First-principles data

compound, symmetry, system, theory, bandgap from single-shot GW on top of HSE06 [eV], G0W0/HSE06 lowest spin-allowed direct bandgap [eV], spin splitting of the conduction band edge (HSE06+G0W0) [eV], valence band edge spin splitting (HSE06+G0W0) [eV], experiment
MnGa2S4, I-4, start: HSE06, G₀W₀@HSE06, 4.20, 4.20, 0.00, 0.00, "band gap = 3.47 eV (single crystal, in the basal plane, spectroscopic ellipsometry)"